DFT results

the (10$\bar{1}$0) wurtzite indium arsenide surface (space group P6$_3$mc) (14.9-Å-thick slab) was studied in r2SCAN+rVV10, where its ionization energy equals 5.10 eV. Experimentally, InAs (F-43m) has an ionisation energy of 5.3 eV (photoemission threshold).
Within PBEsol, KNaAl2Te4 (space group I422) is found to have a lattice constant a of 8.316 Å, a lattice constant c of 6.843 Å, a density of 4.396 g/cm³, a mean distance to the nearest neighbour of 2.841 Å and a mean distance from Al to its 4 nearest neighbours of 2.648 Å.
Within RPBE, the (100) surface of SnGeO4 (space group I-4m2) (7.8 Å film) (remark: doubtful: it includes the strain energy of another functional's geometry) is found to have a surface energy of 0.52 J/m2.
the (001) perovskite lanthanum titanium trioxide surface (space group Pnma) (11.0-Å-thick slab) was studied in PBEsol, where its surface energy equals 1.23 J/m2.
Within HSE06@PBE, the (10-10) surface of wurtzite ZnO (space group P63mc) (5.7 Å film) is found to have an ionization energy of 7.40 eV. As measured, it has an ionisation energy of 7.82 eV ((10-10) face).
Within r2SCAN+D4, a 2D form of AlN (aluminum nitride) is found to have an electron affinity of 2.13 eV.
Pt2Al3 (space group P-3m1) was studied in PBE, where its density of states within about 0.2 eV of the Fermi level equals 0.173 states/eV per atom.
A neutral He interstitial in CuInSe2 (space group P-4m2) (32-atom cell) was studied in HSE06, where its calculated widest gap near the Fermi level equals 0.759 eV and its calculated gap between filled and empty levels equals 0.759 eV. In the lab, undoped CuInSe2 (chalcopyrite, I-42d) shows a band gap of 1.0 eV (298 K).
Within PBE+D3(BJ), a 2D form of rhombohedral Bi1 S1 Sb1 Te2 (space group R3m) (2 layers thick) (remark: doubtful) is found to have an ionization energy of 4.38 eV.
Within LDA, the (11-20) surface of ScAlO3 (space group R-3) (7.5 Å film) is found to have an electron affinity of 3.16 eV.
Within r2SCAN, a neutral B vacancy (site 4 of 9) in B12P6As3BiSb2 (space group Pm) (24-atom cell) is found to have a mean outward shift of the defect site's first shell of neighbours of -0.011 Å and a largest shift of a host atom of 0.376 Å.
A neutral Ge$_{\mathrm{i}}$ center in trigonal Ge1 Mg1 N1 Sb1 (space group P3m1) (vs. pure elements, 36 atoms/cell) was studied in PBEsol, where its formation energy equals 0.94 eV.
A sheet of WS3 (space group P4/ncc) (2 layers) was studied in rev-vdW-DF2, where its cleavage energy equals 0.32 J/m2.
The (001) surface of Zr2N (space group P42/mnm) (8.2 Å film) was studied in r2SCAN, where its surface energy equals 2.35 J/m2.
Within PET-OMAD-S (machine-learned potential), a neutral Ta$_{\mathrm{Te}}$ center (next to 3 Ta) in trigonal Ta1 Te4 Ti1 (space group P$\bar{3}$m1) (vs. pure elements, 24 atoms/cell) (remark: doubtful: it includes the strain energy of another functional's geometry) is found to have a formation energy of 2.78 eV.
A Sb$_{\mathrm{Si}}$ center in trigonal ordered Ge$_{1.5}$Si$_{1.5}$N$_4$ (space group P31c) (substituted fraction x = 1/6) was studied in HSE06@PBE, where its calculated widest gap near the Fermi level equals 1.775 eV, its calculated gap between filled and empty levels equals 1.057 eV, its net spin moment of the cell equals 0.999 μB and its largest spin moment on one atom equals 0.172 μB.
A Ga$_{\mathrm{Ge}}$ center (site 2 of 2) in tetragonal Ge2 Hf1 O8 Zr1 (space group I$\bar{4}$) (12.5% Ga doping) was studied in TPSS, where its net spin moment of the cell equals 1 μB and its largest spin moment on one atom equals 0.092 μB.
TeSe (space group P4/mmm) was studied in PBEsol, where its density of states within about 0.4 eV of the Fermi level equals 0.588 states/eV per atom.
The (100) face of tetragonal ThSiO$_4$ (thorium silicate) (space group I4$_1$/amd) (10.7-Å-thick slab) was studied in HSE06, where its calculated band gap equals 5.90 eV.
A neutral H$_{\mathrm{i}}$ center in trigonal selenium (vs. pure elements, 27 atoms/cell) was studied in PBE+D3(BJ) (remark: doubtful: it relaxed to a cell whose proportions differ from the given one's by over 8%), where its formation energy equals 1.04 eV.
The (111) surface of Cs2TiCl6 (space group Fm-3m) (17.6 Å film) was studied in PBE, where its ionization energy equals 6.59 eV.
Within MACE-MPA-0 (machine-learned potential), monoclinic Lu4 O3 S3 (space group Pm) is found to have a volume of 18.4 Å³/atom.
Within PBEsol, a neutral V$_{\mathrm{Sn}}$ center in monoclinic As4 Mg2 Si1 Sn1 (space group C2) (32-atom supercell at -3% (110) epitaxial strain) (remark: doubtful: the moment doesn't fit the electron count, so bands are partly filled on this k-mesh) is found to have a calculated gap between filled and empty levels of 0.000 eV.
Within PET-OMat-S (machine-learned potential), a neutral V$_{\mathrm{Ta}}$ center (next to 4 S and 3 Se) in monoclinic Pd1 S3 Se3 Ta2 (space group Cm) (vs. pure elements, 27 atoms/cell) (remark: doubtful: it includes the strain energy of another functional's geometry) is found to have a formation energy of 5.67 eV.